DFT results

Si4Ge3Sn in Cm by WC (remark: doubtful: it includes the strain energy of another functional's geometry) -> formation energy from the elements 0.2 eV per atom
tetragonal SrRuP in P4/nmm by r2SCAN -> frequency of the lowest Γ-point optical mode (negative values denote imaginary frequencies) 81.66 1/cm
cubic MgZn3O4 in P-43m, -4.5% uniaxial strain along [001], other dimensions held by WC -> theoretical energy band gap 1.4 eV [experiment: Mg0.25Zn0.75O (alloy, wurtzite, P63mc): band gap = 3.8 eV (film, 300 K, optical absorption)]
Ti4AlGe in I422 by PET-OMAD-S (machine-learned potential) (remark: without LO-TO splitting) -> ω_max(Γ) 409 1/cm
rhombohedral InGaAl2O6 in R3m by r2SCAN -> formation energy from the elements -2.5 eV per atom
trigonal In2GaN3 in P-3m1, -1.5% uniaxial strain along [0001] by PBEsol0 -> theoretical direct band gap 2.473 eV
PbCd3S4 in Cm by r2SCANh -> theoretical direct band gap 2.779 eV
orthorhombic TaMnIrNi in Pmmm, on the lattice of VMnIrNi by r2SCAN-L -> magnetization M 0.6 μ_B/atom